DFT results

compound; space group; case; functional; remark; result; experimental value
rock-salt rubidium hydride; Fm-3m; -; DFT (PBEsol); -; bulk modulus B0 12 GPa; bulk modulus = 10 GPa (powder, high-pressure X-ray diffraction)
α-tantalum hemicarbide; P-3m1; at 9 GPa; DFT (PBEsol); -; relative volume change -3.038 %; -
rhombohedral TiNbC; R3m; -; DFT (PBEsol); -; "elastic stiffness coefficient c13 115.4 GPa; elastic stiffness coefficient c33 273.9 GPa; elastic stiffness coefficient c44 10.88 GPa; directionally averaged bare plasma frequency 4.445 eV; intraband plasma frequency ωp (E ∥ ab) 4.274 eV; intraband plasma energy for polarisation parallel to the c axis 4.768 eV"; -
rock-salt titanium carbide; -; -; revPBE; -; electronic density of states near the Fermi level (within about 0.4 eV) 0.156 states/eV per atom; -
Hf2CSn MAX phase; -; -; DFT (PBE); doubtful: it includes the strain energy of another functional's geometry; E_form -0.8 eV atom⁻¹; -
wurtzite zinc telluride; -; -; DFT (PBEsol); -; calculated VBM–CBM gap 1.3 eV; ZnTe (P63mc): band gap = 2.3 eV (nanostructure, micro-photoluminescence of single nanowires at room temperature)
zincite (zinc oxide); -; (0001) in-plane biaxial strain of -2.4%, no out-of-plane cell relaxation; DFT (PBEsol); -; "mean nearest-neighbour distance 1.939 angstrom; shortest center-to-vertex distance in the O coordination polyhedron 1.939 angstrom; longest O–neighbour distance in the first coordination sphere 1.941 angstrom"; -
cubic ZrLi; Pm-3m; in the ZrRu lattice; r2SCAN meta-GGA; without LO-TO splitting; highest optical phonon frequency at Γ 434 1/cm; -
NbIr3; Pm-3m; -; optB88-vdW; -; "electronic density of states near the Fermi level (within about 0.2 eV) 0.416 states/eV per atom; ⟨vF⟩ 6.029 10⁵ m/s"; -
rock-salt lanthanum phosphide; -; -; DFT (PBEsol); -; "Hill-averaged Poisson ratio 0.253; longitudinal sound velocity vl (polycrystalline) 5.143 km/s; shear sound speed (polycrystalline) 2.958 km/s; Debye characteristic temperature from elastic data 327.3 K"; -
monoclinic AlBN2; Cm; (001) in-plane biaxial strain of +1%, no out-of-plane cell relaxation; DFT-LDA; -; "elastic strain energy 3.023 meV atom⁻¹; average of the two in-plane principal stresses (tension taken as positive) 5.424 GPa"; -
orthorhombic Zr3HfN4; Cmmm; -; r2SCAN meta-GGA; -; Debye characteristic temperature from elastic data 612.8 K; -
tetragonal NbSiAs; P4/nmm; at 4 GPa; r2SCAN meta-GGA; -; calculated VBM–CBM gap 0.0 eV; NbSiAs (PbFCl type, P4/nmm) at ambient pressure: band gap = 0 eV (a metal, no gap)
body-centered cubic sodium; -; -; r2SCAN meta-GGA; -; "electron-phonon coupling strength λ 0.163; electron mean free path (EMFP) at room temperature 47.54 nm"; electron–phonon coupling constant = 0.16 (recommended thermodynamic lambda)
B2 ScAg; -; -; DFT-LDA; -; "electronic density of states near the Fermi level (within about 0.2 eV) 0.867 states/eV per atom; ⟨vF⟩ 4.257 10⁵ m/s; elastic stiffness coefficient c11 128.6 GPa; elastic stiffness coefficient c12 89.77 GPa; elastic stiffness coefficient c44 50.68 GPa"; -
SiGe; P-6m2; +2.4% biaxial strain in the (0001) plane; PBE0; -; calculated VBM–CBM gap 1.4 eV; Si0.5Ge0.5 (alloy, amorphous): optical gap = 1.45 eV (film, hydrogenated a-Si,Ge:H, about 50 at.% Ge, glow discharge, Tauc plot)